1. beta-AlCo, (110) face, 8.1 Å thick: r2SCAN meta-GGA density of states within about 0.2 eV of the Fermi energy 0.632 states/eV per atom
2. lautite (CuAsS) (Pnma): r2SCAN meta-GGA E$_{form}$ -0.3 eV per atom; vs experiment: formation enthalpy -64.11 kJ/mol (298 K, EMF with Cu+ solid electrolyte)
3. GeP (C2/m), sheet, number of layers: 2: PBE+D3(BJ) CBM effective mass 0.33 m₀
4. zinc nickel telluride ZnNiTe$_{2}$ (P$\bar{3}$m1), (10$\bar{1}$0) face, 7.3 Å thick: r2SCAN meta-GGA work function 4.8 eV
5. MoW$_{2}$S$_{5}$Se, sheet: GGA-PBE cell length a 3.209 Å, cell parameter along the b axis 16.65 Å, distance between the outermost atomic planes 3.315 Å
6. CoAs2 (P21/c), (001) surface, 8.0 Å film: GGA-PBEsol avg. NN distance r$_{NN}$ 2.260 Å, film thickness measured between the outermost atomic centers 5.929 Å, shortest interatomic distance 2.243 Å
7. SiH (P$\bar{3}$m1): rev-vdW-DF2 E$_{form}$ 0.1 eV per atom
8. titanium chromium carbide TiCrC$_{2}$ (R$\bar{3}$m), neutral V$_{\mathrm{Cr}}$ defect, relative to the pure elements, supercell of 28 atoms: GGA-PBE (remark: doubtful: it includes the strain energy of another functional's geometry) E$_{f}$ 4.4 eV
9. FeCo$_{2}$Ni$_{4}$ intermetallic (R$\bar{3}$m), (11$\bar{2}$0) face, 3.7 Å thick: MACE-MPA-0 (machine-learned potential) surface energy per unit area 2.4 J m⁻²
10. D023 ZrAl3 (I4/mmm), (100) surface, 8.0 Å film: r2SCAN meta-GGA density of states within about 0.2 eV of the Fermi energy 0.471 states/eV per atom
11. CdCs$_{2}$Cl$_{3}$F (I4mm): PBE+D3(BJ) (remark: doubtful) harmonic average of the effective mass of holes over crystal directions 1.764 m₀
12. SnSi$_{2}$Ge$_{3}$ (P3m1): DFT-LDA density of states within about 0.4 eV of the Fermi energy 0.077 states/eV per atom
13. alpha-GdB$_{3}$O$_{6}$, Y$_{\mathrm{Gd}}$ defect, 1/4 substitution: GGA-PBEsol cell length a 9.628 Å, cell parameter along the b axis 8.005 Å, c 6.190 Å, mean dopant-site bond length (CN = 10) 2.487 Å, per-atom volume change ΔV/V$_{0}$ -0.510 %
14. Ba$_{6}$N$_{2}$BiAs (Fm$\bar{3}$m): LDA (VWN) (remark: doubtful: it includes the strain energy of another functional's geometry) ΔH$_{mix}$ relative to Ba$_{3}$NBi (Pm$\bar{3}$m) and Ba$_{3}$NAs (Pm$\bar{3}$m) 5.418 meV/atom
15. RuCo intermetallic (P3m1), Ni$_{\mathrm{Ru}}$ defect (site 2 of 4), with 6.25% nickel: GGA-PBEsol cell length a 2.604 Å, c 16.13 Å, mean dopant-site bond length (CN = 12) 2.578 Å, per-atom volume change ΔV/V$_{0}$ -0.794 %
16. BiSbSTe$_{2}$ (C2/m), sheet, 1L nanosheet: PBE+D3(BJ) EA 4.3 eV
17. SrHBr (P4/nmm), Cl$_{\mathrm{Br}}$ defect, 1/16 substitution: r2SCAN meta-GGA cell length a 4.217 Å, c 7.310 Å, mean dopant-site bond length (CN = 9) 3.212 Å, per-atom volume change ΔV/V$_{0}$ -0.607 %
18. magnesium tin nitride MgSnN$_{2}$ (R3m), (11$\bar{2}$0) face, 6.8 Å thick: HSE06 hybrid DFT ionization energy 5.8 eV
19. GeSi$_{5}$N$_{8}$ (I$\bar{4}$), neutral V$_{\mathrm{N}}$ defect (next to 3 Si), relative to the pure elements, supercell of 28 atoms: DFT-LDA (remark: doubtful: it includes the strain energy of another functional's geometry) E$_{f}$ 5.9 eV
20. PbCdSTe (R3m), (11-20) surface, 6.4 Å film: GGA-PBE avg. NN distance r$_{NN}$ 2.693 Å, film thickness measured between the outermost atomic centers 5.373 Å, shortest interatomic distance 2.519 Å
21. CrB-type NbB: GGA-PBEsol average volume per atom 11 Å³ per atom; vs experiment: volume 11.39 Å³/atom (diffraction)
22. indium gallium aluminum nitride InGa$_{2}$Al$_{3}$N$_{6}$ (P3m1), Ge$_{\mathrm{Ga}}$ defect (site 1 of 2), 1/6 substitution: AM05 (remark: doubtful) total spin magnetic moment of the cell 0.001 Bohr magnetons, maximum site-projected spin moment 0.000 Bohr magnetons
23. barium titanium oxide BaTiO$_{3}$ (Pm): GGA-PBEsol cell length a 4.005 Å, cell parameter along the b axis 3.954 Å, c 4.005 Å
24. monoclinic GaInO$_{3}$ (C2/m), (100) face, 6.4 Å thick: r2SCAN meta-GGA EA 4.4 eV